Calculated properties

crystal & space group & case & observed & theory & remark & volume [Å^3/atom] \\
\hline
MoC & P6$_{3}$/mmc, #194 & under an applied pressure of 10 GPa & - & DFT (PBE) & - & 10.2 \\
chalcopyrite CuInSe2 & I-42d & +2.4% uniaxial strain along [110] & unstrained CuInSe2 (I-42d): volume = 24.24 Å³/atom (diffraction) & DFT (PBEsol) & - & 24.3 \\
Mn6TeSe5 & R32 & - & - & DFT (PBE) & - & 19.9 \\
ordered Ga$_{0.2}$Al$_{0.8}$As & Cm, #8 & uniaxial [001] strain of -3% & - & PET-MAD-S 1.6+D3(BJ) (machine-learned potential) & - & 22.1 \\
AlGa$_{3}$Na & P6/mmm, #191 & - & - & r2SCAN meta-GGA & - & 19.0 \\
Pt$_{2}$CaP$_{2}$ & I4/mmm, #139 & - & - & DFT (PBEsol) & - & 16.6 \\
Fe$_{5}$Mn$_{3}$ & Cmm2, #35 & under an applied pressure of 12 GPa & - & PET-OMat-S (machine-learned potential) & - & 10.3 \\
beta-Ge$_{3}$N$_{4}$ & - & uniaxial [0001] strain of +0.8% & - & DFT (PBE) & - & 12.8 \\
1T-PtSe$_{2}$ & P$\bar{3}$m1, #164 & -2% (0001) biaxial strain & unstrained PtSe2 (P-3m1): volume = 20.18 Å³/atom (diffraction) & optB88-vdW & doubtful: it relaxed to a cell whose proportions differ from the given one's by over 8% & 22.2 \\
CuAu-ordered Ga$_{0.5}$Al$_{0.5}$N & - & - & - & MACE-MPA-0 (machine-learned potential) & - & 11.2 \\
Sc2InN3 & I4/mmm & +0.75% uniaxial strain along [110] & - & DFT (PBEsol) & - & 11.7 \\
Ni$_{2}$FeSe$_{4}$ & Fd$\bar{3}$m, #227 & - & - & DFT-LDA & - & 16.3 \\